Computed values

1. RuAl2 in Cmcm, orthorhombic: PET-OMAD-S (machine-learned potential) Debye temperature from elastic constants 541.8 K [observed: RuAl2 (orthorhombic TiSi2 type, Fddd): Debye temperature 520 K (ceramic, from elastic constants, ultrasonic pulse echo)]
2. TiPtSi in P-62m: r2SCAN+rVV10 (remark: doubtful: it includes the strain energy of another functional's geometry) formation energy -1.04 eV/atom
3. BeMg2ZnTe4 in P-42m, tetragonal: r2SCAN+D3(BJ)-ATM formation energy -0.73 eV/atom
4. Ga3AlSb3N in Pmm2, orthorhombic: PET-OMat-S (machine-learned potential) volume per atom 23.8 Å³/atom
5. BeHgS2 in P-4m2, -2.25% uniaxial strain along [001], other dimensions held: DFT (r2SCAN) strain energy 3.900 meV per atom, uniaxial normal stress (compression negative) -2.774 GPa
6. Mn3Fe5 in R32, rhombohedral: MEAM (force field) B0 150 GPa
7. CsRb2K3TeS2Se3 in P1, triclinic: PET-MAD-S 1.6 (machine-learned potential) polycrystalline shear wave velocity 1.633 km/s, Debye temperature from elastic constants 161.0 K
8. hexagonal zirconium(II) oxide in P-62m, hexagonal: hybrid DFT (HSE06) N(E) within ~0.2 eV of EF 0.017 states/eV per atom
9. SiGe7 in P-4m2, tetragonal, external pressure of 2 GPa: DD-RSH-CAM computed direct band gap 0.957 eV
10. In2Ti2O7 in C2/m, monoclinic, biaxial ε∥ = -2%, (001) plane: DFT (PBEsol) wavenumber of the lowest-lying optical phonon at the Brillouin zone centre (negative if imaginary) 89.81 cm-1
11. Rh2CuZn3 in Cmmm, orthorhombic, fixed Rh2AgZn3 cell: hybrid DFT (HSE06) computed bandgap energy 0.00 eV
12. Sr3CaAu in Pm-3m, cubic: vdW-DF-cx (remark: without LO-TO splitting) highest optical phonon frequency at Γ 173 cm-1
13. hR24-WB3 in R-3m: HSE03 N(E) within ~0.2 eV of EF 0.091 states/eV per atom
14. BaCa2LaAu in P4/mmm, tetragonal: DFT (r2SCAN) volume per atom 41.6 Å³/atom
15. Ta2Ru in P-3m1: PET-OMat-S (machine-learned potential) formation energy -0.28 eV/atom
16. tin ditelluride (SnTe2) in R-3m, rhombohedral, fixed TiTe2 cell: HSE06+D3(BJ) computed bandgap energy 0.00 eV
17. WRu3Al2 in P4/mmm, -1% biaxial strain in the (100) plane: DFT (PBEsol) (remark: without LO-TO splitting) highest optical phonon frequency at Γ 371 cm-1
18. Ca2Mg2SeS3 in Amm2, orthorhombic: DFT (r2SCAN) volume per atom 23.0 Å³/atom
19. Nb2Al3 in P4/m, tetragonal: PBEsol+DMFT maximum dynamically screened moment of a d shell in the paramagnetic state 0.083 μB, largest instantaneous d-electron local moment 1.722 μB, effective mass enhancement 1.094
20. CsVOBr2Cl2 in C2, monoclinic: PET-OMAD-S (machine-learned potential) volume per atom 28.9 Å³/atom
21. Zn3STe2 in P63mc: hybrid DFT (HSE06) computed bandgap energy 1.33 eV
22. Al4P2AsSb in Pmm2, orthorhombic: hybrid DFT (HSE06) maximum phonon frequency at Γ (simulation cell) 407.5 cm-1
23. Zr3TiV4Ge4 in I4mm, tetragonal: SOGGA formation energy -0.73 eV/atom
24. Ba2SrCu3O6 in C2/m, monoclinic, under biaxial strain of +2.4% in the (100) plane, other dimensions fixed: DFT (PBEsol) (remark: doubtful: the average over energy may be far from the value at the Fermi level itself, and can even change the other way) N(E) within ~0.4 eV of EF 0.352 states/eV per atom